Calculated properties

A (100) slab of Ti₃Cr₂N₅ in C2/m (film 17.0 angstroms in thickness) was studied in r²SCAN, where its electron work function equals 3.7 eV.

Nb replacing Ti (Nb_Ti) (6-fold site) in ordered Hf₀.₅Ti₀.₅O₂ in Cm (substitution level 1/8) was studied in r²SCAN, where its calculated widest DOS gap near the Fermi level E_F equals 3.303 eV and its calculated electronic gap between occupied and empty levels equals 0.000 eV. As measured, Hf0.5Ti0.5O2 (orthorhombic, Pbcn) has an optical gap of 3.42 eV (film, as deposited, indirect allowed transition, XPS Hf:Ti 0.48:0.52, optical absorption).

Within HSE06@PBE, a neutral Si-on-Ge antisite (Si_Ge) in ordered Si₀.₅Ge₀.₅ in Pmma (32-atom supercell) is found to have a calculated widest DOS gap near the Fermi level E_F of 0.915 eV and a calculated electronic gap between occupied and empty levels of 0.915 eV. Measurements on Si0.5Ge0.5 (alloy, amorphous) find an optical gap of 1.45 eV (film, hydrogenated a-Si,Ge:H, about 50 at.% Ge, glow discharge, Tauc plot).

Within AM05, B replacing C (B_C) in Na₂PdC₂ in P3̄m1 (-1.2% biaxial strain in the (0001) plane (indexed on the ordered cell), 16.7% B doping) is found to have a calculated widest DOS gap near the Fermi level E_F of 0.695 eV and a calculated electronic gap between occupied and empty levels of 0.000 eV. When undoped Na2PdC2 (P-3m1) is measured, the smallest direct gap is 2.09 eV (powder, diffuse reflectance).

Within PBEsol, a (010) slab of ordered Hf₀.₅Zr₀.₅O₂ in Pc (film 10.5 angstroms in thickness) is found to have a calculated min. direct gap of 3.974 eV.

CoNi₂Si₆ in I4/mmm was studied in PBE, where its DOS within ~0.2 eV of E_F equals 0.172 states/eV per atom.

Within PBE0@PBE, a (100) slab of Cd₂Sn₃O₈ in C2/m (film 10.6 angstroms in thickness) is found to have an ionisation energy of 8.0 eV.

Ag₂Ta₂S₃Te₃ in Amm2 was studied in PBE, where its lattice constant a equals 8.398 Å, its length of lattice vector b equals 3.546 Å and its cell length c equals 15.13 Å.

Within PBE+D3(BJ), a 2D sheet of VTeSe in P3m1 (layer count 3) (remark: doubtful) is found to have an electron work function of 5.0 eV.

Within PBE+D3(BJ), InAl₄GaN₆ in Cm is found to have a m_e* of 0.26 mₑ.

LiGaSiO4 in C2/m was studied in LDA, where its calculated widest DOS gap near the Fermi level E_F equals 3.442 eV and its calculated electronic gap between occupied and empty levels equals 3.442 eV.

Within PBE, a (0001) slab of Mn₃Sn in P6₃/mmc (film 6.4 angstroms in thickness) is found to have a magnetic moment of 1.6 Bohr magnetons per atom.

A neutral vacant Br site (Va_Br) in rock-salt silver bromide (32-atom simulation cell, Ag-rich chemical potentials) was studied in revTPSS (remark: doubtful: it includes the strain energy of another functional's geometry), where its formation energy equals 0.7 eV.

Within PBE+rVV10L, N replacing O (N_O) (site 4 of 4) in orthorhombic La-123 (substitution level 1/14) (remark: doubtful: it includes the strain energy of another functional's geometry) is found to have a substitution energy E_sub of 4.2 eV.

A 2D sheet of MgPbO₂ in P4mm (layer count 2) was studied in rev-vdW-DF2 (remark: doubtful), where its ionisation energy equals 4.4 eV.

YHf2Zr in P-6m2 was studied in PBEsol, where its cell volume per atom equals 24 Å³/atom.

The (110) surface of zinc-blende HgSe in F-43m (10.9 Å film) was studied in r2SCAN+D3(BJ), where its E_vac − E_CBM equals 4.9 eV.

Within PBEsol, Hf replacing Zr (Hf_Zr) (site 2 of 2) in ZrTaC₂ in P3̄m1 (substitution level 1/9) is found to have a substitution energy E_sub of -0.1 eV.

Within PBE, neutral interstitial As (Asᵢ) in Al₆As₅Sb in P3m1 (36-atom simulation cell, with respect to the elemental phases) is found to have a formation energy of 2.6 eV.

The (11-20) surface of MgZnTe2 in P3m1 (13.4 Å film) was studied in PBE, where its calculated min. direct gap equals 1.888 eV.

The (11-20) surface of ZnSiAsSb in R3m (6.1 Å film) was studied in PBEsol, where its electron work function equals 5.0 eV.

The (111) surface of Ir2P in Fm-3m (12.9 Å film) was studied in PBE, where its specific surface energy equals 1.9 J/m^2.

A 2D sheet of paraguanajuatite (bismuth(III) selenide) (layer count 3) was studied in PBE+D3(BJ), where its cleavage energy E_cl equals 0.4 J/m^2.

A (001) slab of rock-salt yttrium monosulfide in Fm3̄m (film 8.3 angstroms in thickness) was studied in LDA (VWN), where its DOS within ~0.2 eV of E_F equals 0.350 states/eV per atom.

Within PBE, a (112̄0) slab of NaBiF₄ (sodium bismuth fluoride) in R3̄m (film 4.1 angstroms in thickness) is found to have an ionisation energy of 6.9 eV.

A (112̄0) slab of SrSnMoO₆ in P312 (film 10.7 angstroms in thickness) was studied in PBEsol, where its mean NN distance equals 1.952 Å, its film thickness t from the outermost nuclear positions equals 9.953 Å and its shortest interatomic contact equals 1.724 Å.

The (110) surface of SnGeTe2 in P4/mmm (15.3 Å film) was studied in revPBE (remark: doubtful: it includes the strain energy of another functional's geometry), where its specific surface energy equals 0.1 J/m^2.

A thin (100)-oriented layer of TiIrO₄ (film thickness ca. 10 Å, Miller indices {110} in the underlying tetragonal lattice, Se substitution at the outermost O positions) was studied in RPBE, where its electron work function equals 5.7 eV.

Within MACE-MPA-0 (machine-learned potential), a neutral Si-on-Ge antisite (Si_Ge) in GeSi₂N₄ in Cc (28-atom simulation cell, with respect to the elemental phases) is found to have a formation energy of -2.5 eV.

Within PBE, spherocobaltite (cobalt carbonate) (remark: not the ground state; doubtful) is found to have a calculated widest DOS gap near the Fermi level E_F of 0.779 eV.

Within PBEsol, the (100) surface of rutile CrO2 in P42/mnm (4.4 Å film) is found to have a mean NN distance of 1.780 Å, a film thickness t from the outermost nuclear positions of 3.866 Å and a shortest interatomic contact of 1.775 Å.

A 2D sheet of HfSnS₂Se₂ in Pm (1 layer thick) was studied in PBE+D3(BJ), where its formation energy equals -0.8 eV per atom.